When monoclinic ordered NbW0.5Mo0.5S4 (Cm) (-4.5% uniaxial strain along [001]) is calculated with DFT (LDA), the volume is 17.1 Å³ per atom.
We ran DFT-PBE on rhombohedral LiNbO3 (R-3c) (at 16 GPa) and found that its volume is 10.0 Å³ per atom. Measurements on LiNbO3 (R-3c) at ambient pressure find a volume of 10.29 Å³/atom (diffraction).
When AgAlSeS (I212121) is calculated with PBEsol+D3, the volume is 22.0 Å³ per atom.
We ran PET-OMAD-S (machine-learned potential) on orthorhombic YCu6Al6 (Immm) and found that its volume is 14.1 Å³ per atom.
When hexagonal AuNiO2 (P63/mmc) is calculated with MACE-MPA-0 (machine-learned potential), the volume is 11.9 Å³ per atom.
When CrNbS4 (Cmmm) (-2.25% biaxial strain in the (001) plane) is calculated with DFT-PBEsol, the volume is 17.8 Å³ per atom.
We ran DFT-PBEsol on tetragonal Mn6RuPtO2 (P4/mmm) and found that its volume is 11.8 Å³ per atom.
We ran PET-OMAD-S (machine-learned potential) on trigonal Ti2HfCN2 (P3m1) (+2% uniaxial strain along [0001]) and found that its volume is 10.3 Å³ per atom.